Simulation summary

| Formula | Space group | Case | lab value | Method | Remark | Result |
|---|---|---|---|---|---|---|
| Cs2ZrCl6 | P-3m1 | - | Cs2ZrCl6 (Fm-3m): optical gap 4.77 eV (nanostructure, UV-visible absorption onset) | HSE06 hybrid DFT | - | calculated E<sub>g</sub> (direct) 5.081 eV |
| BaIn<sub>2</sub>Se<sub>3</sub>Te | C2, No. 5 | - | - | HSE06 hybrid DFT | - | calculated VBM–CBM gap 2.5 eV |
| AgAl | Pmma, No. 51 | - | - | DFT (PBEsol) | - | θ<sub>D</sub>^el 312.4 K |
| NSc<sub>4</sub>Se<sub>3</sub> | Cmmm, No. 65 | - | - | HSE06 hybrid DFT | - | D(E) averaged from about 0.2 eV below to about 0.2 eV above E<sub>F</sub> 0.360 states/eV per atom |
| B<sub>2</sub>Fe<sub>2</sub>Ga | Cmmm, No. 65 | - | - | MACE-MPA-0 (machine-learned potential) | - | heat of formation -0.3 eV atom⁻¹ |
| AuMg<sub>2</sub>Ni | Fm-3m, No. 225 | on the lattice of Mg2NiCu | - | DFT (PBEsol) | - | magnetization M 0.0 μ_B/atom |
| Rb2GaH5 | I4mm | on the lattice of Rb2AuH5 | - | HSE06 hybrid DFT | - | calculated VBM–CBM gap 2.2 eV |
| Ag<sub>2</sub>Cs<sub>2</sub>S<sub>4</sub>Th | C2/m, No. 12 | - | - | r²SCAN+D4 | - | ⟨ε<sub>∞</sub>⟩ 4.979; polarization-averaged long-wavelength refractive index 2.231 |
| Co<sub>4</sub>MnPd | P2/m, No. 10 | - | - | DFT (PBEsol) | without LO-TO splitting | top zone-centre optical mode 309 cm-1 |
| ordered Mg<sub>0.5</sub>Zn<sub>0.5</sub>O | R3m, No. 160 | +1% biaxial strain in the (0001) plane | - | DFT-LDA | - | average electron effective mass 0.25 m₀ |
| In2SbP | Cm | - | - | HSE06 hybrid DFT | doubtful: it includes the strain energy of another functional's geometry | ΔH<sub>mix</sub> relative to InSb (P63mc) and InP (P63mc) 56.18 meV per atom |
| Al2Sn2Si2O11 | P-1 | - | - | HSE06+D3(BJ) | - | directional harmonic mean hole mass ⟨1/m<sub>h</sub>*⟩⁻¹ 3.158 m₀; maximum zone-centre vibrational frequency of the computational cell 1020 cm-1 |